DFT results

Compound, Space group, Case, Functional, Remark, Result, measured
Bi2Si3O9, P63/m, "Se substituting for Bi, 1 in 4", optB88-vdW, -, net spin magnetization integrated over the cell 0.999 μB; largest atomic spin magnetic moment 0.450 μB, -
Ga2Mg5Bi, I4/mmm, -, PET-MAD-S 1.6 (machine-learned potential), -, enthalpy of formation -0.07 eV atom⁻¹, -
TiRuAgAl(1 0 0), No. 119, film 7.5 angstroms in thickness, HSE06, -, E_vac − E_F 4.13 eV, -
ScTaAl4, No. 216, "La_{Sc} center, substitution level 1/4", HSE06, -, N(E) within ~0.4 eV of E_F 0.212 states/eV per atom, -
MnFeNi2(1 1 0), No. 47, film 4.0 angstroms in thickness, PBEsol, "not the ground state; doubtful: the cells may differ in a second way, such as a distortion that only some of them made, so their differences needn't come from the stated change", average nearest-neighbor distance ⟨d_NN⟩ 2.361 Å; film thickness (nucleus to nucleus) 2.507 Å; shortest interatomic distance 2.329 Å, -
Ag2InGaTe4(1 0 0), No. 121, film 12.5 angstroms in thickness, HISS, -, calculated band-gap energy 1.47 eV, "AgGa0.5In0.5Te2 (alloy, I-42d): band gap = 1.16 eV (film, 295 K, optical absorption edge)"
Y6RuRh5, No. 65, -, r²SCAN, -, a 4.826 Å; lattice parameter b 14.48 Å; unit cell dimension c 6.813 Å, -
Ga4TeS3, Cm, "I substituting for S (site 1 of 3), 1 in 12", PBEsol+D3(BJ), doubtful: it includes the strain energy of another functional's geometry, energy of substitution 1.52 eV, -